{"formula": "L10 PdZn", "sg": "P4/mmm, No. 123", "xc": "RPBE", "lattice parameter a [angstrom]": 2.9376, "cell length c [angstrom]": 3.4502, "measured": "a = 2.899, c = 3.346 Å (diffraction)"}
{"formula": "perovskite SrTiO3:Y,Al (2 Y_Sr + 2 Al_Ti per 8 f.u.)", "case": "one special quasirandom structure, stress-free, space group P1, pseudo-cubic axes ordered a ≤ b ≤ c", "xc": "DFT-LDA", "remark": "not checked against measurements", "lattice parameter a [angstrom]": 3.800, "b-axis length [angstrom]": 3.807, "unit-cell dimension c [angstrom]": 3.811, "cell volume per formula unit [Å³]": 55.13, "mean metal–anion–metal bridging angle between octahedra [degrees]": 162.4, "maximum absolute deviation of the lattice angles α, β, γ from 90° [degrees]": 0.1}
{"formula": "perovskite SrTiO3 with 1 Ga and 1 Nb both substituting for Ti per 4 formula units", "case": "lowest-energy configuration found, zero stress, space group P4/m, pseudocubic axes with a ≤ b ≤ c", "xc": "DFT-LDA", "remark": "not checked against measurements", "lattice parameter a [angstrom]": 3.854, "b-axis length [angstrom]": 3.854, "unit-cell dimension c [angstrom]": 3.912, "cell volume per formula unit [Å³]": 58.12, "mean metal–anion–metal bridging angle between octahedra [degrees]": 171.0}
{"formula": "wz-AlN with a cation-site Lu concentration of 8.33%", "case": "(0001) film, -2% biaxial strain, one Al44Lu4N48 SQS", "xc": "r²SCAN+rVV10", "remark": "not checked against measurements", "lattice parameter a [angstrom]": 3.093, "cell length c [angstrom]": 5.078}